{"compound": "trigonal InBNP", "space_group": "P3m1", "system": "under 5 GPa", "method": "DFT (PBE)", "G_Hill [GPa]": 74.94, "Young's modulus (Voigt–Reuss–Hill average) [GPa]": 192.2, "elastic tensor component C11 [GPa]": 260.4, "elastic tensor component C12 [GPa]": 82.39, "elastic tensor component C13 [GPa]": 64.53, "elastic tensor component C33 [GPa]": 393.7}
{"compound": "LaPb3", "space_group": "Pm-3m", "method": "DFT (PBEsol)", "G_Hill [GPa]": 24.38, "Young's modulus (Voigt–Reuss–Hill average) [GPa]": 63.85, "elastic tensor component C11 [GPa]": 77.21, "elastic tensor component C12 [GPa]": 45.21, "elastic tensor component C44 [GPa]": 32.34, "VRH Poisson's ratio": 0.309}
{"compound": "wurtzite CdTe", "space_group": "P63mc", "system": "started as Cmc21", "method": "MACE-MPA-0 (machine-learned potential)", "G_Hill [GPa]": 11.72, "Young's modulus (Voigt–Reuss–Hill average) [GPa]": 31.44, "elastic tensor component C11 [GPa]": 49.78, "elastic tensor component C12 [GPa]": 28.60, "elastic tensor component C13 [GPa]": 20.29, "elastic tensor component C33 [GPa]": 60.01, "experiment": "CdTe (F-43m): shear modulus 14.2 GPa, Young's modulus 38.1 GPa (literature aggregate value)"}
{"compound": "alpha-tin monoselenide", "method": "r²SCAN+rVV10", "G_Hill [GPa]": 19.27, "Young's modulus (Voigt–Reuss–Hill average) [GPa]": 47.58, "VRH Poisson's ratio": 0.235, "experiment": "shear modulus 9.7 GPa (ultrasonic pulse echo), Young's modulus 26.4 GPa (ultrasonic pulse echo), Poisson's ratio 0.37 (ultrasonic pulse echo)"}
{"compound": "rhombohedral InSbSe2Te", "space_group": "R3m", "method": "PBE+D3(BJ)", "G_Hill [GPa]": 17.98, "Young's modulus (Voigt–Reuss–Hill average) [GPa]": 46.67, "elastic tensor component C11 [GPa]": 80.17, "elastic tensor component C12 [GPa]": 31.61, "elastic tensor component C13 [GPa]": 24.56, "elastic tensor component C33 [GPa]": 43.56}
{"compound": "cubic FeRhAl2", "space_group": "Fm-3m", "system": "at the lattice parameters of LiRhAl2", "method": "PET-OMat-S (machine-learned potential)", "G_Hill [GPa]": 73.17, "Young's modulus (Voigt–Reuss–Hill average) [GPa]": 179.8, "elastic tensor component C11 [GPa]": 205.1, "elastic tensor component C12 [GPa]": 63.07, "elastic tensor component C44 [GPa]": 74.64, "VRH Poisson's ratio": 0.229}
{"compound": "trigonal InSc2N3", "space_group": "P-3m1", "method": "MACE-MPA-0 (machine-learned potential)", "G_Hill [GPa]": 107.9, "Young's modulus (Voigt–Reuss–Hill average) [GPa]": 268.6, "elastic tensor component C11 [GPa]": 375.3, "elastic tensor component C12 [GPa]": 116.7, "elastic tensor component C13 [GPa]": 83.00, "elastic tensor component C33 [GPa]": 282.6}
{"compound": "tetragonal SrCu2S2", "space_group": "I4/mmm", "system": "at the lattice parameters of BaCu2S2", "method": "DFT (PBEsol)", "G_Hill [GPa]": 18.49, "Young's modulus (Voigt–Reuss–Hill average) [GPa]": 50.21, "elastic tensor component C11 [GPa]": 126.4, "elastic tensor component C12 [GPa]": 10.44, "elastic tensor component C13 [GPa]": 36.44}
{"compound": "trigonal In2GaPSb2", "space_group": "P3m1", "system": "at the lattice parameters of In2GaAsSb2", "method": "PET-OMat-S (machine-learned potential)", "G_Hill [GPa]": 22.35, "Young's modulus (Voigt–Reuss–Hill average) [GPa]": 55.51, "elastic tensor component C11 [GPa]": 67.85, "elastic tensor component C12 [GPa]": 20.70, "elastic tensor component C13 [GPa]": 16.55, "elastic tensor component C33 [GPa]": 79.74}
{"compound": "trigonal MgHgO2", "space_group": "P3m1", "method": "MACE-MPA-0 (machine-learned potential)", "G_Hill [GPa]": 19.60, "Young's modulus (Voigt–Reuss–Hill average) [GPa]": 54.55, "elastic tensor component C11 [GPa]": 109.5, "elastic tensor component C12 [GPa]": 61.96, "elastic tensor component C13 [GPa]": 60.45, "elastic tensor component C33 [GPa]": 192.9}
{"compound": "cubic SrBr2 (strontium bromide)", "space_group": "Fm-3m", "system": "at the lattice parameters of SrCl2", "method": "PW91", "G_Hill [GPa]": 14.18, "Young's modulus (Voigt–Reuss–Hill average) [GPa]": 39.47, "elastic tensor component C11 [GPa]": 101.6, "elastic tensor component C12 [GPa]": 40.03, "elastic tensor component C44 [GPa]": 7.94}
{"compound": "zinc-blende gallium phosphide", "method": "DFT (LDA)", "G_Hill [GPa]": 56.40, "Young's modulus (Voigt–Reuss–Hill average) [GPa]": 139.9, "elastic tensor component C11 [GPa]": 142.9, "elastic tensor component C12 [GPa]": 63.51, "elastic tensor component C44 [GPa]": 71.39, "experiment": "shear modulus 56.5 GPa, Young's modulus 139 GPa (polycrystal, 298 K), C11 141.2 GPa (cubic ZnS structure), C12 62.03 GPa (zinc blende, 300 K), C44 70.3 GPa (quoted from Yogurtcu et al. 1981)"}
{"compound": "Pd", "space_group": "Im-3m", "method": "EAM (force field)", "remark": "doubtful: the cell is unstable against strain in DFT", "G_Hill [GPa]": 24.38, "Young's modulus (Voigt–Reuss–Hill average) [GPa]": 70.22, "experiment": "Pd (cubic, Fm-3m): shear modulus 46.15 GPa (298 K); Pd (fcc, Fm-3m): Young's modulus 115 GPa (293 K, static)"}
{"compound": "Zn3SeTe2", "space_group": "Imm2", "method": "Stillinger-Weber (force field)", "G_Hill [GPa]": 28.24, "Young's modulus (Voigt–Reuss–Hill average) [GPa]": 74.55, "VRH Poisson's ratio": 0.320, "polycrystalline longitudinal elastic wave velocity vl [km s⁻¹]": 4.385, "polycrystalline transverse sound velocity [km s⁻¹]": 2.256, "Debye temperature from elastic wave velocities [K]": 252.4}
{"compound": "Sn", "space_group": "Pm-3m", "method": "RPBE+D3", "G_Hill [GPa]": 14.08, "Young's modulus (Voigt–Reuss–Hill average) [GPa]": 38.52, "elastic tensor component C11 [GPa]": 114.9, "elastic tensor component C12 [GPa]": 15.41, "elastic tensor component C44 [GPa]": 3.78, "VRH Poisson's ratio": 0.368, "experiment": "Sn (body-centred tetragonal, I41/amd): Young's modulus 55 GPa; Sn (tetragonal, I41/amd): Poisson's ratio 0.33 (298 K); Sn (β, I41/amd): shear modulus 18.4 GPa (293 K)"}
{"compound": "rhombohedral Zn2STe", "space_group": "R3m", "method": "Stillinger-Weber (force field)", "G_Hill [GPa]": 36.48, "Young's modulus (Voigt–Reuss–Hill average) [GPa]": 97.03, "elastic tensor component C11 [GPa]": 175.2, "elastic tensor component C12 [GPa]": 85.68, "elastic tensor component C13 [GPa]": 58.40, "elastic tensor component C33 [GPa]": 123.1}
{"compound": "Mn4FeNi5", "space_group": "P4/mmm", "method": "PET-OMat-S (machine-learned potential)", "G_Hill [GPa]": 48.09, "Young's modulus (Voigt–Reuss–Hill average) [GPa]": 130.3, "elastic tensor component C11 [GPa]": 201.6, "elastic tensor component C12 [GPa]": 92.72, "elastic tensor component C13 [GPa]": 155.8, "elastic tensor component C33 [GPa]": 189.2}
{"compound": "FeGa4", "space_group": "Im-3m", "method": "MACE-MPA-0 (machine-learned potential)", "G_Hill [GPa]": 63.62, "Young's modulus (Voigt–Reuss–Hill average) [GPa]": 155.2, "elastic tensor component C11 [GPa]": 166.6, "elastic tensor component C12 [GPa]": 55.04, "elastic tensor component C44 [GPa]": 69.44, "highest Gamma-point phonon wavenumber of the calculated cell [cm⁻¹]": 322.7}
{"compound": "trigonal MgSnN2 (magnesium tin nitride)", "space_group": "P3m1", "method": "vdW-DF-C09", "G_Hill [GPa]": 51.33, "Young's modulus (Voigt–Reuss–Hill average) [GPa]": 133.6, "elastic tensor component C11 [GPa]": 196.2, "elastic tensor component C12 [GPa]": 86.17, "elastic tensor component C13 [GPa]": 63.88, "elastic tensor component C33 [GPa]": 190.4}
{"compound": "MnCd4S5", "space_group": "P3m1", "method": "SevenNet-l3i5 (machine-learned potential)", "G_Hill [GPa]": 14.18, "Young's modulus (Voigt–Reuss–Hill average) [GPa]": 39.17, "elastic tensor component C11 [GPa]": 74.03, "elastic tensor component C12 [GPa]": 48.10, "elastic tensor component C13 [GPa]": 41.04, "elastic tensor component C33 [GPa]": 86.47}
{"compound": "cubic Laves phase Au2Pb", "method": "DFT (LDA)", "remark": "doubtful: the k-mesh, or the interpolation on it, may be too coarse", "G_Hill [GPa]": 31.89, "Young's modulus (Voigt–Reuss–Hill average) [GPa]": 88.37, "elastic tensor component C11 [GPa]": 160.6, "elastic tensor component C12 [GPa]": 112.7, "elastic tensor component C44 [GPa]": 38.61}
{"compound": "W3NbC4", "space_group": "P4/mmm", "method": "MACE-MPA-0 (machine-learned potential)", "G_Hill [GPa]": 47.81, "Young's modulus (Voigt–Reuss–Hill average) [GPa]": 136.4, "elastic tensor component C11 [GPa]": 560.6, "elastic tensor component C12 [GPa]": 361.5, "elastic tensor component C13 [GPa]": 182.7, "elastic tensor component C33 [GPa]": 352.3}
{"compound": "cubic HfNF", "space_group": "F-43m", "method": "DFT (LDA)", "G_Hill [GPa]": 98.08, "Young's modulus (Voigt–Reuss–Hill average) [GPa]": 259.9, "elastic tensor component C11 [GPa]": 505.5, "elastic tensor component C12 [GPa]": 118.1, "elastic tensor component C44 [GPa]": 59.89}
{"compound": "cubic AgS", "space_group": "F-43m", "method": "PET-MAD-S 1.6 (machine-learned potential)", "G_Hill [GPa]": 6.95, "Young's modulus (Voigt–Reuss–Hill average) [GPa]": 20.17, "elastic tensor component C11 [GPa]": 71.87, "elastic tensor component C12 [GPa]": 67.33, "elastic tensor component C44 [GPa]": 14.04, "VRH Poisson's ratio": 0.451}